Crystal, Space group, System, Functional, Remark, Result, observed
Ga4N3As, P3m1, "germanium substitutional on arsenic (Ge_As), 1 out of 4", DFT-LDA, -, lattice parameter a 3.296 Å; cell length c 11.31 Å; average of the 4 shortest interatomic distances from the doping site 2.329 Å; ΔV_atom/V_atom -0.628 %, -
AlLaO3, Imma, -, DFT (PBEsol), -, calculated largest eigenvalue gap in the neighborhood of the Fermi level 3.724 eV; calculated electronic gap between occupied and empty levels 3.724 eV, AlLaO3 (amorphous): band gap = 5.6 eV
NiFeB, Fmmm, -, DFT (PBEsol), -, net spin moment 0.60 μB per atom, -
TiNbW2Al12, Fmmm, "Ga substituting for Al (next to 8 Al, 1 Nb, 1 Ti and 2 W), 1 in 24", SevenNet-0 (machine-learned potential), doubtful: it relaxed to a cell whose proportions differ from the given one's by over 8%, substitution energy 0.03 eV, -
(11-20)-oriented 2H delafossite InCuO2 surface, -, t_film = 6.7 Å, MACE-MPA-0+D3(BJ) (machine-learned potential), -, surface energy σ 1.09 J/m², -
AlN, Fm-3m, -, DFT (r2SCAN), -, atomic volume 8.2 Å^3/atom, AlN (P63mc): volume = 10.43 Å³/atom (diffraction)
TaWS2Se2, P-6m2, "Sb substituting for Se, 1 in 8", r²SCAN+D3(BJ), -, substitution energy 2.29 eV, -
BiTeI, P3m1, "neutral I-on-Te antisite, 27-atom cell, from the pure elements", PBE+D3, doubtful: it includes the strain energy of another functional's geometry, defect formation energy 0.36 eV, -